First-principles data

MoFe₂B₄ in Immm, +2.25% biaxial strain in the (100) plane, other dimensions held by DFT (PBE) => mean distance to the nearest neighbour 1.972 Å, shortest distance from Fe to its first shell of neighbours 2.117 Å, longest distance from Fe to its first shell of neighbours 2.211 Å
Ag₃Cu₃SnSb in Pmm2, at 4 GPa by DFT (PBEsol) => density of states within about 0.2 eV of the Fermi level 0.214 states/eV per atom
KLaTi₂O₆ in Pmm2 by DFT (PBEsol) (remark: doubtful) => mean electron mass 0.60 m_e
GaNbS4 in R-3m by PET-MAD-S 1.6 (machine-learned potential) (remark: without LO-TO splitting) => top optical phonon 385 cm-1
NaMnBi in P4/nmm, -1.5% biaxial strain in the (110) plane by r2SCAN meta-GGA => volume 25.7 Å³/atom
WMoS₃Se, isolated sheet by GLLB-SC => mean electron mass 0.38 m_e
beta-Si₃N₄ in P6₃/m, +2.25% uniaxial strain along [0001] by non-SCC DFTB (tight binding) => lowest optical phonon at the zone centre (negative if imaginary) 132.5 cm⁻¹
NaCl-type CsCl, at 2 GPa by MS2 (remark: without LO-TO splitting) => top optical phonon 125 cm-1; vs measured: CsCl (Pm-3m): highest zone-centre phonon 101 cm⁻¹ (film, far-infrared transmission)
Bi₂Te₂Se, isolated sheet by DFT (PBEsol) => electron affinity 4.28 eV
WMoN₂ in Imm2, -0.5% uniaxial strain along [100] by DFT (PBEsol) (remark: doubtful: the average over energy may be far from the value at the Fermi level itself, and can even change the other way) => density of states within about 0.2 eV of the Fermi level 0.420 states/eV per atom
GaAl₃N₄ in P3m1 by PBE0@PBE => theoretical band gap 5.38 eV; vs measured: GaAl3N4 (alloy, P63mc): band gap 5.2 eV (film, doped, 295 K, photoluminescence)
Zn₈S₇Se in P3m1, +1.5% biaxial strain in the (0001) plane, other dimensions held by MACE-MPA-0 (machine-learned potential) => energy relative to the unstrained cell 4.584 meV/atom, mean in-plane stress, positive in tension 2.281 GPa